- monoclinic Zr2UO6 in No. 12: MACE-MPA-0 (machine-learned potential) (remark: without LO-TO splitting) top zone-centre optical mode 611 cm^-1
- monoclinic tin(IV) fluoride (SnF4) in No. 15, pressure: 2 GPa: r2SCAN+D3(BJ) (remark: without LO-TO splitting) top zone-centre optical mode 554 cm^-1
- Li3WO3H3 in R3: MACE-MPA-0 (machine-learned potential) (remark: without LO-TO splitting) top zone-centre optical mode 1492 cm^-1
- monoclinic C8H6N2S6 in No. 14, pressure: 1.5 GPa: PET-OMat-S+D3(BJ) (machine-learned potential) (remark: without LO-TO splitting) top zone-centre optical mode 3107 cm^-1
- monoclinic CaSbO3 in No. 12: SevenNet-l3i5 (machine-learned potential) (remark: without LO-TO splitting) top zone-centre optical mode 610 cm^-1
- LaHfNO2 in Pmma: MACE-MPA-0 (machine-learned potential) (remark: without LO-TO splitting) top zone-centre optical mode 902 cm^-1
- Li2ThAs2 in P-3m1: PBEsol (remark: without LO-TO splitting) top zone-centre optical mode 349 cm^-1
- cubic Cd3SbI3 in No. 221: optB88-vdW (remark: without LO-TO splitting) top zone-centre optical mode 110 cm^-1
- rhombohedral SnIn3Cu8 in No. 160: PBEsol (remark: without LO-TO splitting) top zone-centre optical mode 296 cm^-1
- rhombohedral Ni2Cu3Pd2 in No. 160: SevenNet-0 (machine-learned potential) (remark: without LO-TO splitting) top zone-centre optical mode 265 cm^-1
- orthorhombic AlPtMo in No. 65: SevenNet-l3i5 (machine-learned potential) (remark: doubtful: it relaxed to a cell whose proportions differ from the given one's by over 8%; without LO-TO splitting) top zone-centre optical mode 345 cm^-1
- cubic Ag3NO4 in No. 215: AM05 (remark: without LO-TO splitting) top zone-centre optical mode 824 cm^-1
- rhombohedral CClN in No. 160: PET-MAD-S 1.6+D3(BJ) (machine-learned potential) (remark: without LO-TO splitting) top zone-centre optical mode 2203 cm^-1; vs measured: CClN (Pmmn): highest zone-centre phonon = 2210 cm⁻¹ (polycrystal, 78 K, Raman)
- tetragonal Au4VTa7 in No. 107: PET-OMat-S (machine-learned potential) (remark: without LO-TO splitting) top zone-centre optical mode 234 cm^-1
- orthorhombic AlZnHf2 in No. 38: PBEsol (remark: without LO-TO splitting) top zone-centre optical mode 353 cm^-1
- hexagonal ZnNi6Ge in No. 187: MACE-MPA-0 (machine-learned potential) (remark: without LO-TO splitting) top zone-centre optical mode 269 cm^-1
- orthorhombic Cu2TlCsI4 in No. 23: PET-MAD-S 1.6+D3(BJ) (machine-learned potential) (remark: without LO-TO splitting) top zone-centre optical mode 264 cm^-1
- LuZn4 in I4/mmm: PET-OMAD-S (machine-learned potential) (remark: without LO-TO splitting) top zone-centre optical mode 264 cm^-1
- orthorhombic FeCa3N3 in No. 63: PET-OMat-S (machine-learned potential) (remark: without LO-TO splitting) top zone-centre optical mode 650 cm^-1
- trigonal AlGa4BAs6 in No. 156: PET-OMat-S (machine-learned potential) (remark: without LO-TO splitting) top zone-centre optical mode 607 cm^-1
- C32H30O8S2 in P-1, at 0.5 GPa: r2SCAN+D3(BJ) (remark: without LO-TO splitting) top zone-centre optical mode 3219 cm^-1
- rhombohedral NbLiSe3 in No. 148: vdW-DF-C09 (remark: without LO-TO splitting) top zone-centre optical mode 305 cm^-1
- rhombohedral Al5In3As3Sb5 in No. 160: PET-OMat-S (machine-learned potential) (remark: without LO-TO splitting) top zone-centre optical mode 345 cm^-1
- trigonal GaIrCr in No. 156: HSE06 (remark: without LO-TO splitting) top zone-centre optical mode 282 cm^-1
- trigonal CsGeBiCl6 in No. 149: PBEsol (remark: without LO-TO splitting) top zone-centre optical mode 242 cm^-1
- monoclinic Al2InYN4 in No. 12: PET-OMat-S (machine-learned potential) (remark: without LO-TO splitting) top zone-centre optical mode 626 cm^-1
- C4H16Cl4FeN2 in P21/c, at 2 GPa: r2SCAN+D3(BJ) (remark: without LO-TO splitting) top zone-centre optical mode 3345 cm^-1
- orthorhombic Ni7Ti2 in No. 69: PET-OMat-S (machine-learned potential) (remark: without LO-TO splitting) top zone-centre optical mode 442 cm^-1
- tungsten disulfide (WS2), two-dimensional crystal, -1% in-plane biaxial strain: PBEsol (remark: without LO-TO splitting) top zone-centre optical mode 443 cm^-1
- Al5AsSe4 in Immm: MACE-MPA-0 (machine-learned potential) (remark: without LO-TO splitting) top zone-centre optical mode 233 cm^-1
- C14H30Cl2N4O8 in P1, at 4 GPa: PET-MAD-S 1.6+D3(BJ) (machine-learned potential) (remark: without LO-TO splitting) top zone-centre optical mode 3506 cm^-1
- monoclinic SbGa3P2As2 in No. 8: GFN1-xTB (tight binding) (remark: without LO-TO splitting) top zone-centre optical mode 328 cm^-1